DFT results

## KZnSH (space group R-3m, rhombohedral)
DFT (PBEsol) results
bulk modulus: 39 GPa

## SiP (space group P-3m1, trigonal)
r2SCANh results
calculated smallest direct gap: 2.706 eV
observed: SiP (Cmc21): band gap = 1.71 eV

## scandium gold oxide (ScAuO2) (space group R-3m, rhombohedral)
SCAN+rVV10 results
energy of formation: -2.51 eV/atom

## LiAgZnSiSe4 (space group I-4)
DFT (PBEsol) results
hole mass (harmonic mean over directions): 0.825 m_e
shear modulus (Hill average): 17.94 GPa
Young's modulus (Hill average): 48.04 GPa
elastic constant C11: 65.74 GPa
elastic constant C12: 45.08 GPa

## K2ThSnSe2S2 (space group P2/m, monoclinic)
DFT (PBEsol) results
energy of formation: -1.33 eV/atom

## lanthanum chromium silicide (LaCrSi2) (space group Cmcm, orthorhombic)
DFT (r2SCAN) results
remark: not the ground state
lowest optical phonon at the zone centre (negative if imaginary): 93.76 cm⁻¹

## rubidium magnesium gold sulfide (RbMgAuS2) (space group Cmme, orthorhombic)
WC results
energy of formation: -1.03 eV/atom

## TaIrCoAl (space group P4mm)
hybrid DFT (HSE06) results
calculated band gap: 0.00 eV

## Rb2ZrClI4Br (space group I4mm, tetragonal)
DFT (PBEsol) results
remark: doubtful
hole mass (harmonic mean over directions): 0.761 m_e

## Ga2Ge2O7 (space group Fd-3m, cubic)
hybrid DFT (HSE06) results
energy of formation: -1.57 eV/atom

## Zn-La-Cu compound Zn2LaCu (space group F-43m, cubic)
DFT (r2SCAN) results
volume: 19.3 Å³/atom

## MgZn3Se2Te2 (space group P3m1), at 8 GPa
PET-OMat-S+D3(BJ) (machine-learned potential) results
remark: without LO-TO splitting
top optical phonon: 380 cm-1

## ordered In0.8Al0.2P (space group Imm2, orthorhombic)
DFT (r2SCAN) results
density: 4.329 g/cm³
mean distance to the nearest neighbour: 2.480 Å
lattice constant a: 4.115 Å
lattice constant b: 20.58 Å
lattice constant c: 5.810 Å
mean distance from P to its 4 nearest neighbours: 2.520 Å

## Ba3In3Ge2SbO14 (space group P321, trigonal)
DFT (PBEsol) results
remark: doubtful
hole mass (harmonic mean over directions): 3.715 m_e

## HfSn4S6Se4 (space group P3m1, trigonal)
HSE06+D3(BJ) results
calculated band gap: 0.99 eV

## hafnium molybdenum sulfide (HfMoS4) (space group R3m, rhombohedral)
r2SCAN+rVV10 results
calculated band gap: 0.00 eV